Calculated properties

| formula | symmetry | system | lab value | method | remark | result |
|---|---|---|---|---|---|---|
| BiTa₃O₉ | P2₁/m | - | - | HSE | - | calculated band gap 4.27 eV |
| Te₂S₅ | C2 | - | - | r²SCAN+rVV10 | - | mass density 3.36 g cm⁻³; energy above the convex hull of competing phases 52 meV per atom; E_coh per atom 2.86 eV/atom |
| Ti9Fe2Ru18B8 | P4/mbm | - | Ti9Fe2Ru18B8 (phase not stated): saturation moment per atom = 0.0324 μB (5 K, at 7 T) | r²SCAN | - | net magnetic moment μ 0.00 μ_B/atom |
| LiY2ZrON3 | R3m | - | - | r²SCAN+rVV10 | - | calculated band gap 1.83 eV |
| Yb₂MoN₄ | P2₁/c | - | - | r²SCAN | - | formation energy per atom -1.07 eV/atom |
| Cs₂ZrMoO₆ | Fm3̄m | - | - | r²SCAN | - | net magnetic moment μ 0.00 μ_B/atom |
| Cu₃ZnFe₈O₁₆ | P4̄m2 | - | - | r²SCAN+U | - | formation energy per atom -1.44 eV/atom |
| Ag₂CdSiS₄ | I4̄2m | - | - | r²SCAN+rVV10 | - | net magnetic moment μ 0.00 μ_B/atom |
| ScSiCN | P6₃mc | - | - | r²SCAN | - | mass density 3.68 g cm⁻³; energy above the convex hull of competing phases 175 meV per atom; E_coh per atom 6.34 eV/atom |
| La2ZnNiS6 | P21 | - | - | r²SCAN+rVV10 | - | mean atomic volume 20.3 Å3/atom |
| KNiO₂ | C2/m | double counting: following, kelvin: 600 | - | PBEsol+DMFT at 600 K | - | magnetic-ion contribution to the states at the poorer edge of that gap 49 % |
| CuSeS₃ | P2₁ | - | - | r²SCAN+rVV10 | - | mass density 3.78 g cm⁻³; energy above the convex hull of competing phases 44 meV per atom; E_coh per atom 3.30 eV/atom; DOS at the Fermi level 0.25 per eV per atom |
| MgTa₂O₅ | Cmc2₁ | - | - | r²SCAN | - | mean atomic volume 11.6 Å3/atom |
| CdTi₂Te₄ | Fd3̄m | double counting: fixed, bands: pbesol, kelvin: 600 | - | PBEsol+DMFT at 600 K with a fixed double counting | - | relative DMFT spectral weight of the magnetic ions at the poorer gap edge (taken as 0 for no gap or a gap set by a wide band) 0.00 % |
| SrMgFe₂ | I4/mmm | - | - | r²SCAN | - | mean atomic volume 23.7 Å3/atom |
| HfNi₂N | P2/c | - | - | r²SCAN | the magnetic order is undecided | site magnetic moment (max.) 0.80 Bohr magnetons; spontaneous magnetization 0.28 T; modulus of the electron spin polarization P(EF) 58 %; energy advantage of parallel spin alignment over the best alternative arrangement 0.0 meV per magnetic atom |
| ThAu₂P₂ | C2/m | - | - | r²SCAN | - | net magnetic moment μ 0.00 μ_B/atom |
| TiCrMnC | P4/mmm | - | - | r²SCAN | - | G 122 GPa; tensile modulus 280 GPa |
| Ba4CaGd3Y4O15 | Pm | - | - | r²SCAN | the magnetic order is undecided | site magnetic moment (max.) 6.86 Bohr magnetons; spontaneous magnetization 0.21 T; energy advantage of parallel spin alignment over the best alternative arrangement 0.0 meV per magnetic atom |
| TaPtAs | Pnma | (201) surface | - | GGA-PBEsol | - | WF 4.85 eV |
| Mn2C | Pnnm | (011) surface | - | GGA-PBEsol | - | specific surface energy 2.15 J/m^2 |
| V₈WGe(103̄) surface | P2/m | - | - | r²SCAN | - | specific surface energy 2.66 J/m^2 |
| orthorhombic CrVO4 | Cmcm | - | volume = 11.38 Å³/atom (diffraction) | r²SCAN+U | - | mean atomic volume 11.5 Å3/atom |
| Cr₂Th₃N₆ | I4/mmm | - | - | PBEsol+DMFT at 600 K | - | relative DMFT spectral weight of the magnetic ions at the poorer gap edge (taken as 0 for no gap or a gap set by a wide band) 0.00 % |